With HSE06, we obtain for a (110) slab of InTe (space group C2/m, #12) (16.6 Å thick) a computed band gap Eg of 0.54 eV. In experiments on bulk InTe (tetragonal TlSe-type, I4/mcm), the band gap is 0.4 eV (77 K, scanning tunnelling spectroscopy). With SevenNet-0+D3(BJ) (machine-learned potential), we obtain for SnMgN₂ (space group P3m1, #156) a formation energy from the elements of -0.38 eV per atom. Calculations on In substituting for Ge (site 2 of 2) in a sheet of GeAsSe (1 in 8) with LDA yield a CBM depth below vacuum of 5.75 eV. With PBEsol, we obtain for a (100) slab of MoW₂Si₆ (space group C2/m, #12) (3.9 Å thick) (remark: doubtful: it includes the strain energy of another functional's geometry) a surface energy γ of 2.75 J/m². Calculations on a two-dimensional crystal of 2H-TaS₂ (thickness 1 layer) with PBE+D3(BJ) yield a formation energy from the elements of -1.06 eV per atom. Calculations on a (100) slab of CoMoSi (space group Pnma, #62) (6.0 Å thick) with PBE yield a surface energy γ of 3.03 J/m². Calculations on the (11-20) surface of MgCdSSe (space group P3m1) (4.2 Å film) with PBEsol yield an IP of 6.36 eV. Calculations on N substituting for O (next to 1 Al and 2 Nb) in NbAlO₄ (space group Pbcn, #60) (1/32 substitution) with r2SCAN yield a ΔE_sub of 5.05 eV. Calculations on a (100) slab of orthorhombic SnAg₃ (4.9 Å thick) with PBE yield a mean density of states in a window of roughly ±0.2 eV centred on EF of 0.532 states/eV per atom. Calculations on Sn₂ZrPb₃O₉ (space group Amm2, #38) with LAK (remark: doubtful) yield an average electron effective mass of 0.48 m₀. With MACE-MPA-0 (machine-learned potential), we obtain for BiRuO3 (space group R3c) a formation energy from the elements of -1.10 eV per atom. Calculations on a (010) slab of Zn₂Ag₂LaNa (space group Cm, #8) (7.0 Å thick) with PBE (remark: doubtful: it includes the strain energy of another functional's geometry) yield a surface energy γ of 0.94 J/m². Calculations on a (0001) slab of alpha-quartz SiO₂ (7.3 Å thick) with HSE06@PBE yield a computed band gap Eg of 5.54 eV. In experiments on bulk SiO2 (quartz, P3121), the band gap is 9.0 eV (approximate). With r2SCAN, we obtain for HfZnO₃ (space group R3c, #161) (remark: doubtful: it includes the strain energy of another functional's geometry) a formation energy from the elements of -2.86 eV per atom. With r2SCAN+D4, we obtain for a (112̄0) slab of Ga₂O₃ (space group R3̄, #148) (5.1 Å thick) a CBM depth below vacuum of 4.67 eV. Measurements on Ga2O3 (C2/m) find an electron affinity of 4 eV (approximate). With PBE, we obtain for a (010) slab of Sn₂Nb (space group Fddd, #70) (5.0 Å thick) an average nearest-neighbor distance ⟨dNN⟩ of 2.772 angstrom, a film thickness (nucleus to nucleus) of 3.242 angstrom and a shortest nearest-neighbor distance of 2.548 angstrom.